DFT results

When LiF (Fm-3m) is measured, the refractive index is 1.392 (at 632.8 nm). When LiF (phase not stated) is measured, the exciton binding energy is 1.6 eV (fundamental F 2p valence exciton).
Q: What does HSE06+BSE give for wurtzite lithium fluoride in P6_3mc, no. 186?
A: The binding energy of the lowest zero-momentum exciton is 2.229 eV, the optical gap (lowest bright exciton) is 7.721 eV and the n(589 nm) with excitonic effects is 1.408.

Q: What does SevenNet-0 (machine-learned potential) give for NiSi4Ti in P4/mmm, no. 123 (+1.6% (100) biaxial strain, out-of-plane dimension fixed)?
A: The E(ε) − E(0) is 7.111 meV atom⁻¹ and the average in-plane normal stress (+ tensile, − compressive) is 4.511 GPa.

Experimentally, unstrained LuVO4 (I41/amd) has a band gap of 3.8 eV (single crystal).
Task: estimate the HSE06 result for zircon-type lutetium orthovanadate in I4_1/amd, no. 141 (+2% strain applied along the [110] axis).
Answer: calculated minimum direct band gap 4.483 eV

Q: What does PBEsol give for In2ZnGeN4 in I-4?
A: The ΔH_f is -0.12 eV per atom.

Task: estimate the EAM (force field) result for Mo3TaTi2 in Cmm2, no. 35.
Answer: shear modulus (VRH average) 75.93 GPa, E_VRH 200.2 GPa, VRH Poisson's ratio 0.319, v_L (polycrystal) 5.501 km/s, aggregate shear-wave velocity V_S 2.839 km/s and Debye temperature from elastic wave velocities 371.1 K

Q: What does WC+SOC give for ordered Mg0.5Cd0.5S in P-4m2, no. 115?
A: The calculated minimum direct band gap is 1.916 eV.

Task: estimate the HSE06 result for CuLaP in I4_1md, no. 109.
Answer: ΔH_f -1.12 eV per atom

Task: estimate the PBEsol result for GaH5Rb2 in I4mm, no. 107 (at the lattice parameters of Rb2AuH5) (remark: doubtful).
Answer: static relative permittivity 7.8

Q: What does r2SCAN+SOC give for KRb3Sr4Bi3As in I4mm?
A: The ΔH_f is -0.87 eV per atom.

Task: estimate the r2SCAN+D3(BJ) result for ordered CdS0.25Se0.25Te0.5 in P3m1, no. 156.
Answer: ΔH_f -0.62 eV per atom

Q: What does HSE06 give for CNNb4 in I-4m2, no. 119 (remark: doubtful: it includes the strain energy of another functional's geometry)?
A: The ΔH_f is -0.71 eV per atom.

Q: What does r2SCAN+rVV10 give for IrLa2Ni in R3m, no. 160?
A: The ΔH_f is -0.44 eV per atom.

When unstrained BP (F-43m) is measured, the volume is 11.77 Å³/atom (diffraction).
Task: estimate the GFN1-xTB (tight binding) result for c-boron phosphide (+1% strain applied along the [110] axis).
Answer: average volume per atom 12.0 Å3/atom

Task: estimate the PBEsol result for CaGeO6Se in P312, no. 149.
Answer: average volume per atom 11.6 Å3/atom

Task: estimate the r2SCAN result for Bi2GeS in I-42d, no. 122.
Answer: ΔH_f 0.24 eV per atom

Task: estimate the PET-OMat-S (machine-learned potential) result for LiNbTe2 in P6_3/mmc, no. 194.
Answer: ΔH_f -0.69 eV per atom

Task: estimate the LDA result for Mo5W in Cmmm, no. 65.
Answer: electronic DOS in a window of about ±0.2 eV centered on the Fermi energy 0.620 states/eV per atom

Q: What does r2SCAN give for ordered BaGaTa0.5Nb0.5O5 in P-1, no. 2?
A: The static relative permittivity is 31.6.

Task: estimate the LDA result for ordered Ga1.5Al0.5NAs in Fmm2, no. 42.
Answer: ΔH_f -0.37 eV per atom

Q: What does rVV10 give for Cl4Ir4OS3 in P3m1, no. 156 (remark: doubtful)?
A: The conduction-band effective mass is 1.26 m_0.

Task: estimate the rVV10 result for HfSnS4 in P3m1 (+3% uniaxial strain along [1-100]).
Answer: E(ε) − E(0) 7.320 meV atom⁻¹ and axial stress under uniaxial loading (tensile positive) 3.299 GPa

Task: estimate the PBE0 result for Al3As5B2 in Imm2, no. 44 (biaxial ε_∥ = +3%, (100) plane).
Answer: calculated minimum direct band gap 2.103 eV

Task: estimate the LDA result for ordered Al0.75In0.25OCl in Fmm2, no. 42.
Answer: conduction-band effective mass 0.43 m_0

Task: estimate the r2SCAN result for ordered In0.2Ga0.8P0.2As0.8 in R3m, no. 160 (biaxial ε_∥ = +0.75%, (0001) plane).
Answer: lowest ω_opt(Γ) (< 0 if imaginary) 40.09 cm^-1

Q: What does PBEsol give for CuPtTaZn in F-43m, no. 216?
A: The elastic constant C44 is 87.68 GPa, the product of resistivity and electron mean free path, averaged over directions is 35.62 10⁻¹⁶ Ω m² and the VRH Poisson's ratio is 0.438.

Task: estimate the HSE06+D3(BJ) result for AuHSe in P-1, no. 2.
Answer: electronic DOS in a window of about ±0.2 eV centered on the Fermi energy 0.031 states/eV per atom

Q: What does OFR2 give for AlB2N3 in P-4m2 (+0.5% biaxial strain in the (001) plane)?
A: The average volume per atom is 7.4 Å3/atom.

Task: estimate the PBEsol result for Ta2NbSi2 in P4/mbm.
Answer: average volume per atom 15.5 Å3/atom

Q: What does PBEsol give for CdHg5S2Te4 in P3m1?
A: The elastic constant C44 is 11.85 GPa, the VRH Poisson's ratio is 0.361, the v_L (polycrystal) is 2.906 km/s, the aggregate shear-wave velocity V_S is 1.355 km/s and the Debye temperature from elastic wave velocities is 144.2 K.

Q: What does HSE06 give for In4AlP4As in Imm2 (+3% biaxial strain in the (010) plane)?
A: The calculated bandgap is 1.13 eV.

Task: estimate the PBEsol result for Ba2O9V3 in P2_1, no. 4 (biaxial ε_∥ = +1%, (001) plane).
Answer: largest atomic spin magnetic moment 0.713 μ_B, E(ε) − E(0) 1.073 meV atom⁻¹ and average in-plane normal stress (+ tensile, − compressive) 1.155 GPa

Q: What does PBEsol give for AlAu2Ta in P6_3/mmc, no. 194?
A: The electronic DOS in a window of about ±0.2 eV centered on the Fermi energy is 0.456 states/eV per atom, the shear modulus (VRH average) is 38.85 GPa, the E_VRH is 108.7 GPa, the elastic constant C11 is 226.4 GPa, the elastic constant C12 is 189.6 GPa and the elastic constant C13 is 120.6 GPa.